DFT results

With DFT (r2SCAN), we obtain for Ag1 K3 S4 Sn1 in P21 a calculated density of 2.97 g/cm³ and a crystal binding energy relative to isolated atoms of 3.24 eV/atom.
With HSEsol, we obtain for MoBr2Cl4 in C2/m an enthalpy of formation of -0.6 eV/atom.
Calculations on MnAs2S4 in Ibam with r2SCAN+rVV10 yield a volume of 25 Å^3/atom.
Calculations on Bi2 Hg1 O6 in P-31m with DFT (r2SCAN) yield a total magnetic moment per atom of 0.0 Bohr magnetons per atom.
With r2SCANh, we obtain for CdAlPS in Pmn21 an enthalpy of formation of -0.8 eV/atom.
Calculations on elpasolite Cs2NaBiF6 in Fm-3m with DFT (r2SCAN) yield a volume of 19 Å^3/atom. In experiments on it, the volume is 19.40 Å³/atom (diffraction).
With DFT (r2SCAN), we obtain for P2 Rb3 Sc1 in Ibam a volume of 35 Å^3/atom.
With HSEsol, we obtain for Al1 As1 Si3 in Cc a volume of 21 Å^3/atom.